| crystal | space group | system | expt. | theory | remark | calculated band gap [eV] |
|---|---|---|---|---|---|---|
| AlGa5N6 | Cm | - | - | HSE06@PBE | - | 3.3 |
| GaInSc2Se6 | R3 | - | - | r2SCANh | - | 1.2 |
| Sn3HfSe6S2 | - | 2D sheet, +0.75% biaxial strain in its plane | - | PBE0@PBE | - | 1.7 |
| PtRb2C2 | P-3m1 | - | - | GW (G₀W₀@PBE) | - | 1.6 |
| Sn3AlBa4 | Pmm2 | - | - | RPBE | - | 0.0 |
| In2PAs | P3m1 | - | - | PBE+D3(BJ) | doubtful: the gap is so narrow that the bands may be crossed or inverted | 0.1 |
| PbTlI2Br | P4/mmm | at 6 GPa | - | BLYP | - | 0.9 |
| GaInAs2 | P-4m2 | on the lattice of InGaSb2 | Ga0.5In0.5As (alloy, F-43m): band gap = 0.72 eV (polycrystal, 300 K, direct, n = 5e16 to 2.5e18 cm-3, photoconductivity) | PBEsol+D3(BJ) | - | 0.0 |
| BiPO4 | I41/amd | - | BiPO4 (P21/c): band gap = 3.92 eV (powder, diffuse reflectance) | PBE0+D3(BJ)-ATM | - | 6.5 |
| LiBiF4 | R-3m | - | - | PBE+D3 | - | 4.0 |
| tetragonal dichromium boride | - | - | band gap = 0 eV (tetragonal, metallic, no gap) | GGA-PBEsol | - | 0.0 |
| SrHfO3 | P4/mbm | -3% biaxial strain in the (110) plane | unstrained SrHfO3 (cubic perovskite, Pm-3m): band gap = 6.1 eV | PBE0@PBE | - | 6.2 |
| InScO3 | C2/m | - | - | GGA-PBEsol | - | 2.7 |
| V4TaHf | R-3m | -4.5% biaxial strain in the (11-20) plane | - | TPSS | - | 0.0 |
| Mg2Cu | Fddd | +2% uniaxial strain along [010] | unstrained Mg2Cu (Fddd): band gap = 0 eV (metallic, no gap) | WC | - | 0.0 |
| Lu2TaNbO8 | P2 | -0.75% uniaxial strain along [100] | - | GGA-PBE | - | 3.6 |
| LaTaO4 (lanthanum tantalate) | Cmmm | on the lattice of YTaO4 | - | GGA-PBE | - | 2.4 |
| Be3HgS3Se | P3m1 | - | - | PBE0@PBE | - | 1.7 |
| InI (indium(I) iodide) | - | 2D sheet | - | HSE | - | 2.8 |
| HgCdAsF | P-6m2 | - | - | DFT-LDA | - | 0.0 |
| Si2CO6 | C222 | - | - | HSE06@PBE | - | 7.7 |
| Pb2Hg2S3Se | R3m | - | - | rev-vdW-DF2 | - | 0.4 |
| HgMgSe10 | C2/m | - | - | WC | - | 0.0 |
| Sn2SiGeO8 | Pmmm | - | - | HSE06@PBE | - | 3.4 |
| HgPbSe2 | R3m | on the lattice of PbHgTe2 | - | HSE06@PBE | - | 0.4 |
| Sn2GeSi | P21/m | - | - | r2SCAN+rVV10 | - | 0.2 |
| TlAl2CP | P4mm | - | - | rSCAN | - | 0.3 |
| LaAlO3 (lanthanum aluminate) | Imma | - | LaAlO3 (R-3c): band gap = 5.6 eV (single crystal, optical measurement) | HSE06@PBE | - | 5.6 |
| RuScP | P-62m | -1% biaxial strain in the (0001) plane | - | GGA-PBE | - | 0.0 |
| Ge13C3 | Cm | - | - | GGA-PBE | - | 0.0 |
| AlGaAg2O4 | C2/m | at 5 GPa | - | HSE06@PBE | - | 1.8 |
| PbCl2 (lead chloride) | Fm-3m | -1.5% uniaxial strain along [110] | PbCl2 (Pnma): band gap = 4.86 eV (probably a direct gap, at an unstated temperature, from optical spectra, on microcrystals embedded in NaCl) | r²SCAN | - | 3.8 |